Simulation summary

C8H6I4 (P-1) (at 1.5 GPa) was studied in TASK, where its orientationally averaged effective hole mass (harmonic average) equals 0.969 mₑ. orthorhombic Cs2MgSi (Cmcm) was studied in PBEsol, where its orientationally averaged effective hole mass (harmonic average) equals 0.622 mₑ, its polycrystalline shear modulus in the Voigt-Reuss-Hill approximation equals 5.77 GPa, its modulus of elasticity (Hill average) equals 15.12 GPa, its ν (Hill average) equals 0.310 and its longitudinal sound velocity v_l (polycrystalline) equals 2.525 km s⁻¹. Within PBEsol, tetragonal Ru4CuAl5 (P4/mmm) (uniaxially strained by +3% along [100], zero transverse strain) is found to have a density of states within about 0.2 eV of the Fermi energy of 0.618 states/eV per atom, a strain energy per atom of 9.444 meV atom⁻¹ and a longitudinal stress in uniaxial tension (+) or compression (−) of 7.858 GPa. Within LDA, cubic VFe3 (Pm-3m) (remark: doubtful) is found to have a density of states within about 0.2 eV of the Fermi energy of 1.330 states/eV per atom, a ⟨v_F⟩ of 2.624 10⁵ m/s, a near-E_F spin polarization of -25.78 % and a largest atomic spin magnetic moment of 1.641 μ_B. Within PBEsol, Ca2CdPBi (Cmc21) is found to have a ΔH_f of -0.79 eV/atom. monoclinic La2ZnPtO6 (C2/m) was studied in PBEsol, where its volume per atom equals 12.4 A^3/atom. Within r²SCAN+D3(BJ), monoclinic C4H9N7 (P2_1/m) (pressurized to 4 GPa) is found to have a d_max from H to its first coordination shell of 1.077 Å and a ΔV/V_0 of -15.27 %. Within r²SCAN, orthorhombic LaPtGa2 (Cmmm) ((010) plane strained biaxially by -3%) is found to have a volume per atom of 20.4 A^3/atom. D022 TaPd3 was studied in WC, where its density of states within about 0.2 eV of the Fermi energy equals 0.365 states/eV per atom and its ⟨v_F⟩ equals 5.227 10⁵ m/s. C10H12Sb2O4 (P-1) was studied in r²SCAN+D3(BJ), where its volume per atom equals 11.6 A^3/atom. Within r²SCAN+D3(BJ), PtV2S6 (C2/m) (at 1.5 GPa) is found to have a unit cell dimension a of 11.45 Å, a b-axis length of 3.051 Å, a cell length c of 9.515 Å, a crystallographic density D_x of 5.365 g/cm³, a mean NN distance of 2.337 Å and a minimum first-shell distance around V of 2.349 Å. Within HSE06, orthorhombic ordered Al0.4Ga0.6As (Imm2) is found to have a volume per atom of 22.9 A^3/atom. Within SCAN+rVV10, orthorhombic PtZn (Pmmn) is found to have a density of states within about 0.2 eV of the Fermi energy of 0.291 states/eV per atom and a ⟨v_F⟩ of 8.541 10⁵ m/s. Within r²SCAN, cubic HfPdPtAl (F-43m) is found to have a ΔH_f of -1.00 eV/atom. Within MACE-MPA-0 (machine-learned potential), monoclinic SrTi3O7 (P2_1/m) (-1% strain applied along the [100] axis) is found to have a strain energy per atom of 0.422 meV atom⁻¹ and a longitudinal stress in uniaxial tension (+) or compression (−) of -1.082 GPa. RuCo2NiPtAl5 (Amm2) was studied in PBEsol, where its volume per atom equals 12.4 A^3/atom. Within PBEsol, a sheet of VCl3 is found to have a workfunction of 5.73 eV. Within HSE06, monoclinic Co2Ag2Ir3 (Cm) ((001) plane strained biaxially by +0.8%) (remark: doubtful: it relaxed to a cell whose proportions differ from the given one's by over 8%) is found to have a magnetic moment per atom of 0.88 μB per atom. CaBi4O6Br2 (I4/mmm) was studied in HSE06+D3(BJ), where its incompressibility equals 58 GPa. MnPt7 (I4/mmm) was studied in r²SCAN (remark: doubtful: it includes the strain energy of another functional's geometry), where its ΔH_f equals -0.26 eV/atom. Within MS2, NiAs-type aluminum phosphide is found to have a density of states within about 0.2 eV of the Fermi energy of 0.124 states/eV per atom. Within SevenNet-0 (machine-learned potential), Ti2Cr6C4AsP3 (Cm) is found to have an incompressibility of 179 GPa. Within SCAN0, ramsdellite TiO2 (Pnma) is found to have a calculated band gap E_g of 5.20 eV. As measured, TiO2 (phase not stated) has a band gap of 3.05 eV (above 800 K). Within r²SCAN, LaSb2 (P4/nmm) (remark: doubtful: it relaxed to a cell whose proportions differ from the given one's by over 8%) is found to have a volume per atom of 31.1 A^3/atom. hexagonal YRu3AlSn (P6_3/mmc) ((0001) plane strained biaxially by +3.6%) was studied in PBEsol, where its density of states within about 0.4 eV of the Fermi energy equals 1.121 states/eV per atom, its strain energy per atom equals 33.18 meV atom⁻¹ and its direction-averaged in-plane stress σ_ip (positive for tension) equals 7.902 GPa. Within r²SCAN, rhombohedral NaSn2As2 (R-3m) (+0.75% strain applied along the [1-100] axis) (remark: doubtful: this method may have relaxed the cell to another structure than the given one) is found to have a volume per atom of 25.9 A^3/atom. Experimentally, unstrained NaSn2As2 (R-3m) has a volume of 25.55 Å³/atom (diffraction). Within r²SCAN, Ti3Ir2NiIn2Si (Amm2) (Pm order with 55% unlike pairs) is found to have a volume per atom of 15.6 A^3/atom. Ti5Co3 (P4/mmm) (at 6 GPa) was studied in PBEsol, where its magnetic moment per atom equals 0.04 μB per atom. Within r²SCAN, tetragonal Cr8Ru (I4/mmm) is found to have a calculated band gap E_g of 0.00 eV. Within PET-OMat-S (machine-learned potential), trigonal TiW2CrN4 (P3m1) (P3m1-type order, 4% pairs of dissimilar atoms) is found to have an E − E(P3m1 order, 9% unlike pairs) of 24.28 meV atom⁻¹. Within LAK, Fr2TeCl6 (Fm-3m) is found to have an absorption edge at α = 10 μm⁻¹ of 3.190 eV, a 589 nm reflectivity of 13.24 %, a refractive index at a wavelength of 589 nm of 2.144, a k at 589 nm of 0.000, a refractive index at a wavelength of 193 nm of 0.361 and a k at 193 nm of 0.909. Within PBEsol, monoclinic Sr2Bi2O7 (C2/m) is found to have a volume per atom of 19.4 A^3/atom.